Q: What does evGW0@r2SCAN give for GaNaCl₃Br (Cm, monoclinic) (uniaxially strained by -1.2% along [010])?
A: The theoretical lowest direct band-gap energy E_dir is 7.420 eV.

Q: What does PBEsol+D3 give for MgZnO2 (Cm) (remark: doubtful)?
A: The harmonic mean of the directional hole effective masses is 0.887 m_e.

Task: estimate the SCAN result for ZnPbMg₂Se₄ (Pm, monoclinic).
Answer: average volume per atom 27.0 Å3/atom

Q: What does HSE give for Li2AgAsI6 (R-3) (at 2 GPa) (remark: doubtful)?
A: The average electron effective mass is 0.43 m_e.

Q: What does GGA-PBEsol give for PbSnRh₆ (Cm, monoclinic)?
A: The mean density of states in a window of roughly ±0.4 eV centred on EF is 1.100 states/eV per atom and the ΔE relative to the Cmmm configuration is -2.039 meV/atom.

Task: estimate the r²SCAN result for CdAu₅Pd₆ (P2/m, monoclinic).
Answer: average volume per atom 16.3 Å3/atom

Q: What does GGA-PBEsol give for Ni₃IrV₄ (R3̄m, rhombohedral)?
A: The formation energy from the elements is -0.13 eV per atom.

Task: estimate the r2SCAN0 result for PtRbCsH₄ (I4̄m2, tetragonal) (uniaxially strained by +2% along [100]).
Answer: theoretical lowest direct band-gap energy E_dir 4.595 eV

As measured, Sb2O3 (Fd-3m) has a volume of 17.34 Å³/atom (diffraction).
Task: estimate the GGA-PBEsol result for Sb2O3 (P63mc).
Answer: average volume per atom 13.5 Å3/atom

Task: estimate the MACE-MPA-0 (machine-learned potential) result for Fe₁₇Lu₂ (R3̄m, rhombohedral).
Answer: compression modulus 116 GPa

Experimentally, Pb2FeTaO6 (alloy, R3m) has an ordered moment of 3.08 μB (for Fe, 10 K, neutron powder diffraction).
Q: What does r2SCAN+SOC give for Pb2FeTaO6 (P4/mmm) (remark: not the ground state; doubtful: the k-mesh, or the interpolation on it, may be too coarse)?
A: The highest spin moment of any atom is 4.104 Bohr magnetons.

Task: estimate the HSE result for ordered Mg₀.₅Hg₀.₅Te (Pmn2₁, orthorhombic) (uniaxially strained by -0.75% along [010]).
Answer: theoretical lowest direct band-gap energy E_dir 1.333 eV, harmonic mean of the directional hole effective masses 0.415 m_e, elastic strain energy 0.244 meV/atom and uniaxial stress (tension positive) -0.299 GPa

Q: What does sX-LDA give for ordered CdS₀.₆₂₅Se₀.₂₅Te₀.₁₂₅ (P3m1, trigonal)?
A: The theoretical lowest direct band-gap energy E_dir is 0.253 eV.

In the lab, UAs (Fm-3m) shows an ordered moment of 2.2 μB (for U).
Task: estimate the r²SCAN result for UAs (uranium arsenide) (P6₃/mmc, hexagonal) (NiAs-type before relaxation) (remark: doubtful: the cell isn't fully relaxed).
Answer: mean density of states in a window of roughly ±0.2 eV centred on EF 1.321 states/eV per atom, average vF 1.431 10⁵ m/s, spin polarisation near the Fermi level 83.16 %, shear modulus (VRH average) 24.59 GPa, polycrystalline Young's modulus (Hill) 64.17 GPa and highest spin moment of any atom 2.681 Bohr magnetons

In the lab, Fe (bc cubic, Im-3m) shows a density of 7.86 g/cm³ (293 K).
Task: estimate the GGA-PBEsol result for Fe (iron) (Fm3̄m, cubic) (up-up-down-down spin configuration).
Answer: theoretical density 9.136 g/cm^3 and ⟨dNN⟩ 2.391 angstrom

Task: estimate the r²SCAN result for Fe₂NbTiTa₄ (P4/mmm, tetragonal).
Answer: net magnetic moment μ 0.13 μB per atom